HSE06@PBE predicts that monoclinic gallium oxide(100) surface (11.9-Å-thick slab) has a conduction band minimum below the vacuum level of 4.4 eV. When the (100) surface of Ga2O3 (C2/m) is measured, the electron affinity is 4 eV (single crystal, (100) face, photoemission spectroscopy).

PBEsol+D3(BJ) predicts that a sheet of SnSSe (Cm) (1 layer) (remark: doubtful) has a conduction band minimum below the vacuum level of 5.2 eV.

DFT-LDA predicts that an atomically thin sheet of lead bromide (PbBr2) (Cmce) (2 layers thick) has a conduction band minimum below the vacuum level of 4.5 eV.

PBE0@PBE predicts that wurtzite boron nitride(10-10) surface (6.6-Å-thick slab) has a conduction band minimum below the vacuum level of 0.7 eV. Measurements on BN (cubic, F-43m) find an electron affinity of -0.3 eV.